First-principles data

formula; space group; case; theory; remark; result; expt.
spinel zinc gallate; Fd3̄m; -; HSE; -; "bulk modulus K at the HSE06 level 196 GPa; elastic shear modulus μ at the HSE06 level 89 GPa; HSE06 Young's modulus 232 GPa"; bulk modulus 233 GPa (spinel), Young's modulus 227 GPa (polycrystal)
GaV3O8; Cm; -; r2SCAN+U; -; cell volume per atom 11 Å³/atom; -
CaTh₄Pd₁₅; P4/mmm; -; r²SCAN; -; "rigidity modulus 58 GPa; elastic modulus 153 GPa"; -
TiSnO₄; P4̄2₁m; -; r²SCAN; -; bulk modulus B0 219 GPa; -
mercurous nitrate; P2₁; -; r2SCAN+rVV10; -; formation energy from the elements -0.4 eV atom⁻¹; -
hexagonal GST-147; P3̄m1; -; r2SCAN+D4; -; theoretical smallest direct gap 0.41 eV; -
Ti2NbSi; P42/n; (210) surface; GGA-PBEsol; -; surface energy 2.3 J m⁻²; -
Mn2Ti3O8; R-3m; -; HSE; -; "HSE06 Young's modulus 123 GPa; rigidity modulus 45.2 GPa; bulk modulus K at the HSE06 level 141 GPa"; -
SrNiN; Pnma; -; r²SCAN; -; bulk modulus B0 75 GPa; -
K₂GeTeO₆; R3; -; r²SCAN; -; cell volume per atom 14 Å³/atom; -
VMo2O6; P42/mnm; -; r2SCANh; -; theoretical E_gap 0.0 eV; -
NaCrF₄; P2₁/c; (100) facet; r2SCAN+U; -; ionization potential (IP) 6.7 eV; -
Mn₅Ga; Cmmm; -; r²SCAN; -; "largest site-resolved magnetic moment 3.84 Bohr magnetons; magnetization 0.00 T; magnitude of the spin polarisation of the Fermi-level density of states 0.00 %; magnetic energy difference ΔE = E_other − EFM (lowest-energy other order) -144 meV per magnetic atom"; -
C15 HfNi2; Fd-3m; -; GGA-PBEsol; -; formation energy from the elements -0.5 eV atom⁻¹; -
PdCrTiO₆; P4₂nm; -; r²SCAN; the magnetic order is undecided; magnetic moment per atom 0.0 μB per atom; -
Ag2MgSiSe4; I-42m; -; r2SCAN+rVV10; -; cell volume per atom 25 Å³/atom; -